[r²SCAN] rhombohedral MoLiN₂ (R3̄m): ΔH_f = -0.58 eV/atom [lab value: MoLiN2 (R3): formation enthalpy -390 kJ/mol (high-temperature calorimetry)]